According to PBE, CaFeOS (Cmc21) (at 4 GPa) has a calculated band gap of 0.00 eV. Experimentally, CaFeOS (polar hexagonal layered, CaZnOS type, P63mc) at ambient pressure has a band gap of 1.43 eV (powder, diffuse reflectance UV-visible spectroscopy).
According to PET-MAD-S 1.6 (machine-learned potential), Ga₃In₂As₅ (R3m) ((0001)-plane biaxial strain: +3%, cell clamped out of plane) has a strain energy per atom of 18.63 meV/atom and an average in-plane stress (σxx + σyy)/2 (tensile > 0) of 3.762 GPa.
According to r²SCAN, ZrHfN₂ (P4/nmm) has a mean atomic volume of 11.8 Å³ per atom.
At the PBEsol level, a two-dimensional structure of W₂NbS₆ (uniaxial Δa/a0 = -2.4%, with a the shortest lattice vector) shows a work function φ of 5.76 eV.
At the PBEsol level, BiScO₂Te (I4mm) shows a crystallographic density Dx of 7.701 g/cm^3, an average nearest-neighbor distance of 2.394 Å, a lattice parameter along the a axis of 3.815 Å, a c-axis length of 12.26 Å and an average distance from the Te site to its 12 nearest neighbors of 3.357 Å.
At the MACE-MPA-0 (machine-learned potential) level, CdPbTe₂ (P3m1) shows an elastic modulus C11 of 35.66 GPa, an elastic modulus C12 of 19.65 GPa, an elastic modulus C13 of 22.29 GPa, an elastic modulus C33 of 43.58 GPa and an elastic modulus C44 of -1.03 GPa.
According to rev-vdW-DF2, ReNbS₂Te₂ (Pmn2₁) ((001)-plane biaxial strain: +2.4%, cell clamped out of plane) has a mean density of states in a window of roughly ±0.4 eV centred on EF of 0.453 states/eV per atom, a strain energy per atom of 14.56 meV/atom and an average in-plane stress (σxx + σyy)/2 (tensile > 0) of 4.157 GPa.
According to PBE0, Ti3SiO8 (Cmmm) (on the lattice of Sn3SiO8) has a calculated band gap of 3.64 eV.
At the PET-OMAD-S (machine-learned potential) level, Al₂BiLaO₆ (R32) (biaxial ε∥ = +1.5%, (0001) plane) shows a mean atomic volume of 11.1 Å³ per atom.
According to optB88-vdW, 1T-SnSSe has an elastic modulus C33 of 30.87 GPa and an elastic modulus C44 of 9.99 GPa.
At the PBEsol level, Ta2TiC3 (P-3m1) (+1.5% uniaxial strain along [0001]) shows a strain averaged over the two transverse directions of -0.359 %.
According to r²SCAN, Al₄WTi (F222) has a net magnetic moment μ of 0.24 Bohr magnetons per atom.
According to PBE, Pb₂ScSbO₆ (Imm2) (biaxial ε∥ = -2.4%, (100) plane) (remark: doubtful) has an electron effective mass m* of 0.34 m_0.
At the PBEsol level, Ga4InN5 (R-3m) shows a lattice parameter along the a axis of 3.044 Å, a c-axis length of 37.44 Å, a crystallographic density Dx of 7.688 g/cm^3, an average nearest-neighbor distance of 2.139 Å, a d_min(N–first shell) of 2.113 Å and a maximum first-shell bond length around nitrogen of 2.269 Å.
According to PBEsol, GaInAsSb (P3m1) (under 1.5 GPa) has a lattice parameter along the a axis of 4.262 Å, a c-axis length of 7.031 Å, a crystallographic density Dx of 5.725 g/cm^3, an average nearest-neighbor distance of 2.532 Å and an average distance from the As site to its 4 nearest neighbors of 2.574 Å.
At the PBEsol level, Ni₄Pd₈PtCo₃ (R3m) (under 8 GPa) shows a net magnetic moment μ of 0.68 Bohr magnetons per atom.